Computed values

Compound; Symmetry; Case; Functional; Remark; Result; experimental value
In3PAsSb; Imm2, #44; -; r2SCAN meta-GGA; -; "cell length a 4.386 Å; unit cell dimension b 4.387 Å; unit-cell edge length c 18.49 Å; crystallographic density Dx 5.341 g/cc; mean distance to the closest neighbouring atom 2.652 Å; minimum nearest-neighbour distance 2.601 Å"; -
Ti5ZrN6; P-3m1; B substituting for N (site 3 of 3), 5.56% B; r2SCAN meta-GGA; -; "cell length a 3.052 Å; unit-cell edge length c 14.96 Å; average distance from the dopant site to its 6 nearest neighbors 2.198 Å; relative variation of the volume per atom 1.059 %"; -
Sc3AlN4; C2/m; -; GGA-PBEsol; -; "cell length a 10.24 Å; unit cell dimension b 3.093 Å; unit-cell edge length c 5.374 Å; crystallographic density Dx 4.313 g/cc; mean distance to the closest neighbouring atom 2.157 Å; angle between the a and c axes of the conventional cell 99.55 °"; -
In4Al2PSb5; P3m1, #156; Te substitutional on Sb (TeSb) (site 1 of 5), on 1 of 15 sublattice sites; GGA-PBEsol; -; "cell length a 4.451 Å; unit-cell edge length c 21.95 Å; average distance from the dopant site to its 4 nearest neighbors 2.854 Å; relative variation of the volume per atom 0.766 %"; -
Ge2Bi2Te5; Cm, #8; -; GGA-PBE; -; "cell length a 13.94 Å; unit cell dimension b 6.101 Å; unit-cell edge length c 9.867 Å; crystallographic density Dx 6.508 g/cc; mean distance to the closest neighbouring atom 2.881 Å; mean Bi–neighbor distance (6 nearest neighbors) 3.171 Å"; Ge2Bi2Te5 (trigonal, P-3m1): density = 7.17 g/cm³ (293 K, calculated from lattice parameters)
Zr2Au; I4/mmm, #139; Ni substitutional on Au (NiAu), on 1 of 9 sublattice sites; GGA-PBE; -; "cell length a 3.297 Å; unit-cell edge length c 11.63 Å; average distance from the dopant site to its 12 nearest neighbors 3.085 Å; relative variation of the volume per atom -1.163 %"; -
ordered GaTe0.5Se0.5; P63mc, #186; -; r2SCAN+D3(BJ); -; "cell length a 3.920 Å; unit-cell edge length c 16.59 Å"; -
LuCoMnSi2; I-4m2, #119; Y substitutional on Lu (YLu), on 1 of 5 sublattice sites; GGA-PBE; -; "cell length a 3.873 Å; unit-cell edge length c 9.903 Å; average distance from the dopant site to its 16 nearest neighbors 3.076 Å; relative variation of the volume per atom 0.646 %"; -
Ga4PSb3; Amm2; -; GGA-PBEsol; -; "cell length a 4.207 Å; unit cell dimension b 8.422 Å; unit-cell edge length c 11.89 Å"; -
smithsonite (ZnCO3); R-3c; Au substituting for Zn, 1 in 6; GGA-PBE; -; "cell length a 4.744 Å; unit-cell edge length c 15.63 Å; average distance from the dopant site to its 6 nearest neighbors 2.338 Å; relative variation of the volume per atom 4.528 %"; -
FeVO4-II; -; -; r2SCAN meta-GGA; not the ground state; "cell length a 5.627 Å; unit cell dimension b 8.251 Å; unit-cell edge length c 6.126 Å; crystallographic density Dx 3.988 g/cc; mean distance to the closest neighbouring atom 1.755 Å; mean V–neighbor distance (4 nearest neighbors) 1.723 Å"; "a = 5.628, b = 8.272, c = 6.112 Å (on the paper's own axes); FeVO4 (P-1): density = 3.68 g/cm³"
ordered Ge0.75Si0.25; Cm, #8; Ga substitutional on Ge (GaGe) (site 6 of 9), 3.7% Ga doping; GGA-PBE; -; "cell length a 13.30 Å; unit cell dimension b 4.008 Å; unit-cell edge length c 11.40 Å; average distance from the dopant site to its 4 nearest neighbors 2.449 Å; relative variation of the volume per atom 0.018 %"; -
HfZrN; Pmn21, #31; C substitutional on N (CN), 25% C doping; GGA-PBE; -; "cell length a 3.308 Å; unit cell dimension b 5.411 Å; unit-cell edge length c 5.400 Å; average distance from the dopant site to its 6 nearest neighbors 2.284 Å; relative variation of the volume per atom 1.390 %"; -
RuCuAl4; I422; -; GGA-PBEsol; -; "cell length a 5.943 Å; unit-cell edge length c 5.117 Å"; -
PuNi3-type ThFe3; -; -; r2SCAN meta-GGA; -; "cell length a 5.194 Å; unit-cell edge length c 25.25 Å"; a = 5.22 Å (PuNi3 type)
W2MoSi6; C222, #21; -; GGA-PBEsol; -; "cell length a 4.579 Å; unit cell dimension b 7.938 Å; unit-cell edge length c 6.601 Å"; -